ordered Cd0.25Hg0.25Zn0.5Te [No. 8], biaxial ε∥ = -0.5%, (001) plane; HSE06@PBE; computed band-gap energy 1.13 eV
A-type Lu2O3; PET-OMat-S (machine-learned potential); atomic volume 12.7 Å3/atom; vs experiment: Lu2O3 (I213): volume = 13.94 Å³/atom (diffraction)
Hf2Ti4NiSb [Pm], -0.8% biaxial strain in the (100) plane; HSE12s; density of states within about 0.2 eV of the Fermi energy 0.704 states/eV per atom; energy relative to the unstrained structure 1.655 meV per atom; average in-plane stress (σxx + σyy)/2 (tensile > 0) -1.989 GPa
Mo2In2C [P63/mmc]; DFT-PBEsol; density of states within about 0.2 eV of the Fermi energy 0.484 states/eV per atom
Pt3Co [No. 221], biaxial ε∥ = -1%, (110) plane; PBEsol+SOC; density of states within about 0.2 eV of the Fermi energy 1.359 states/eV per atom; largest single-site spin moment (m_max) 1.823 Bohr magnetons; largest single-atom μ_orb (magnitude) 0.054 Bohr magnetons; vs experiment: unstrained Pt3Co (L1_2 ordered, Pm-3m): ordered moment = 1.64 μB (for Co, bulk, chemically ordered, polarized neutron scattering)
PbCa2Cl6 [No. 162], biaxial ε∥ = +1.5%, (0001) plane; r²SCAN+D3(BJ); energy relative to the unstrained structure 1.781 meV per atom; average in-plane stress (σxx + σyy)/2 (tensile > 0) 0.755 GPa
In2Au3Pd3 [No. 47], -1.5% uniaxial deformation along [001], cell otherwise fixed; DFT-PBEsol; R at 589 nm 61.73 %; n at 589 nm 2.375; imaginary part of the refractive index at 589 nm 3.665; n at 193 nm 1.556; imaginary part of the refractive index at 193 nm 1.779
Pt2LaSrP2 [No. 164]; rev-vdW-DF2; density of states within about 0.2 eV of the Fermi energy 0.226 states/eV per atom
Co4Cr3Si [No. 139]; PET-OMat-S (machine-learned potential); frequency of the lowest Γ-point optical mode (negative values denote imaginary frequencies) 188.1 cm-1
TiZr2Se3Te3 [No. 156]; hybrid DFT (HSE06); density of states within about 0.2 eV of the Fermi energy 0.155 states/eV per atom
ThBi [R-3m], +2% uniaxial strain along [0001]; DFT-PBEsol (remark: without LO-TO splitting); highest optical phonon frequency at Γ 126 cm-1
ZrTi3Se8 [R-3m]; HSE06+D3(BJ); c33 62.42 GPa; c44 7.59 GPa; VRH Poisson's ratio 0.284